Simulation summary

crystal & space group & case & functional & remark & result & experiment \\
\hline
monoclinic RhPtCo$_{3}$Al$_{10}$ & Pm & - & rev-vdW-DF2 & - & density of states within about 0.4 eV of the Fermi level 0.422 states/eV per atom & - \\
trigonal WMoCSi & P3m1 & - & GGA-PBEsol & without LO-TO splitting & highest zone-center phonon 618 cm-1 & - \\
orthorhombic HfNb$_{4}$N$_{5}$ & Immm & - & GGA-PBEsol & - & density 9.637 g/cm³; mean distance to the nearest neighbour 2.180 Å; lattice constant a 3.097 Å; lattice constant b 4.361 Å; lattice constant c 15.83 Å; mean distance from the Hf site to its 6 nearest neighbours 2.174 Å & - \\
Hf3Zr2CN4 & R3m & - & GGA-PBEsol & - & volume 11.7 Å³/atom & - \\
cubic BaTiO$_{3}$ & Pm-3m & +1% uniaxial strain along [110] & vdW-DF-C09 & - & hole mass (harmonic mean over directions) 1.108 m_e; energy relative to the unstrained cell 1.208 meV/atom; uniaxial stress, positive in tension 3.067 GPa & - \\
cubic SrTiO$_{3}$ & - & - & WC & without LO-TO splitting & highest zone-center phonon 543 cm-1 & highest zone-centre phonon 546 cm⁻¹ (cubic perovskite, earlier experimental reports) \\
β-GaN & - & - & GFN1-xTB (tight binding) & - & shear modulus (Hill average) 54.50 GPa; Young's modulus (Hill average) 137.8 GPa; elastic constant C11 147.6 GPa; elastic constant C12 72.42 GPa; elastic constant C44 69.91 GPa & C11 285 GPa (4.7 K, picosecond acoustics); GaN (F-43m): Young's modulus 293 GPa (film, Berkovich nanoindentation), C12 149 GPa (film, 515 nm, 295 K, surface Brillouin scattering), C44 157.7 GPa (film, 515 nm, 295 K, surface Brillouin scattering); GaN (P63mc): shear modulus 118 GPa \\
rhombohedral ScInGa$_{2}$O$_{6}$ & R3 & -0.75% biaxial strain in the (0001) plane & GGA-PBEsol & - & lattice constant a 5.147 Å; lattice constant c 14.10 Å; density 6.087 g/cm³; mean distance to the nearest neighbour 1.969 Å; shortest distance from Sc to its first shell of neighbours 2.035 Å; longest distance from Sc to its first shell of neighbours 2.187 Å & - \\
PbTiO3 & P4mm & +2.4% biaxial strain in the (100) plane & LDA & without LO-TO splitting & highest zone-center phonon 646 cm-1 & unstrained PbTiO3 (tetragonal perovskite, P4mm): highest zone-centre phonon 626.8 cm⁻¹ (ceramic, 300 K, unpolarised Raman) \\
cubic Rb$_{2}$Se & - & at 1 GPa & r²SCAN & - & lattice constant a 7.900 Å; density 3.367 g/cm³; mean distance to the nearest neighbour 3.421 Å; shortest distance from Rb to its first shell of neighbours 3.421 Å; longest distance from Rb to its first shell of neighbours 3.421 Å; change in volume -5.570 % & Rb2Se (Fm-3m) at ambient pressure: a = 8.01 Å (quoted from the D'Ans-Lax handbook); Rb2Se (cubic, Fm-3m) at ambient pressure: density 3.22 g/cm³ (298 K) \\
C & - & 2D sheet, -2% uniaxial strain in its plane, at right angles to a shortest lattice vector & GGA-PBE & - & lowest optical phonon at the zone centre (negative if imaginary) 864.2 cm⁻¹ & - \\
trigonal NbW$_{2}$CN$_{2}$ & P3m1 & - & r²SCAN & - & lattice constant a 3.101 Å; lattice constant c 18.10 Å; density 11.03 g/cm³; mean distance to the nearest neighbour 1.965 Å; shortest distance from C to its first shell of neighbours 1.959 Å; longest distance from C to its first shell of neighbours 2.051 Å & - \\
cubic Cu$_{3}$Sn & Pm-3m & - & r²SCAN & - & density of states within about 0.2 eV of the Fermi level 0.259 states/eV per atom; mean Fermi velocity 11.54 10⁵ m/s & - \\
Ga6Al2TeSe7 & P3m1 & - & HSE06@PBE & - & calculated band gap 1.19 eV & - \\
L10 MnGa & P4/mmm & at 6 GPa & LDA & - & volume 12.0 Å³/atom & - \\
orthorhombic ZrTiFe$_{2}$H$_{2}$ & Amm2 & - & PBE+rVV10L & - & density of states within about 0.2 eV of the Fermi level 0.764 states/eV per atom; spin polarisation near the Fermi level -17.67 %; largest spin moment on one atom 0.394 μB & - \\